InGa3AlAs5 (space group Imm2); PBEsol; bulk modulus: 67 GPa
HfGe2TiO8 (space group I-4); PBEsol; bulk modulus: 223 GPa
B2 TaW; PET-MAD-S 1.6 (machine-learned potential); bulk modulus: 187 GPa
pyrite-type SnO2 (space group Pa-3); LDA; bulk modulus: 214 GPa [expt.: bulk modulus = 246 GPa (powder, multi-anvil X-ray diffraction)]
Cd2AsP3 (space group C2); PBEsol; bulk modulus: 51 GPa
Li (space group Im-3m); PBEsol; bulk modulus: 14 GPa [expt.: bulk modulus = 11.55 GPa (isothermal)]
CsRbKScH6 (space group F-43m); PBE; bulk modulus: 18 GPa
HfTi2N3 (hafnium titanium nitride) (space group I4/mmm); PET-MAD-S 1.6 (machine-learned potential); bulk modulus: 239 GPa
YSc5N6 (yttrium scandium nitride) (space group P-3m1); PET-MAD-S 1.6 (machine-learned potential); bulk modulus: 184 GPa
diamond-cubic Ge (space group Fd-3m); GFN1-xTB (tight binding); bulk modulus: 70 GPa [expt.: bulk modulus = 76.8 GPa]
HfTiSi4 (space group Amm2); MACE-MPA-0 (machine-learned potential); bulk modulus: 150 GPa
Ta2NbC3 (tantalum niobium carbide) (space group P-3m1); PET-MAD-S 1.6 (machine-learned potential); bulk modulus: 240 GPa
CdAuP3 (cadmium gold phosphide) (space group C2/m); SevenNet-l3i5 (machine-learned potential); bulk modulus: 63 GPa
Sb3AlGa2P2As4 (space group Cm); MACE-MPA-0 (machine-learned potential); bulk modulus: 51 GPa
Cd8Zn4Se5S3Te4 (space group P1); PET-MAD-S 1.6 (machine-learned potential); bulk modulus: 49 GPa
Al7P3Sb3As (space group P1); PET-OMat-S (machine-learned potential); bulk modulus: 64 GPa
MoCrO5S (space group Pm); PBE+D3(BJ); bulk modulus: 19 GPa
Pb3S2Se (space group P-3m1); MACE-MPA-0 (machine-learned potential); bulk modulus: 47 GPa
In2AlAs2Sb (space group P3m1); PET-OMAD-S (machine-learned potential); bulk modulus: 52 GPa
cuprite Cu2O; LDA; bulk modulus: 148 GPa [expt.: bulk modulus = 110 GPa (cuprite, low-temperature limit)]
Ga4SbAs3 (space group P-43m); PBEsol; bulk modulus: 63 GPa
In3GaAlP5 (indium gallium aluminum phosphide) (space group R3m); GFN1-xTB (tight binding); bulk modulus: 69 GPa
ScBS3 (space group R-3c); MACE-MPA-0 (machine-learned potential); bulk modulus: 75 GPa
ReCoP (rhenium cobalt phosphide) (space group Pnma); PBE; bulk modulus: 277 GPa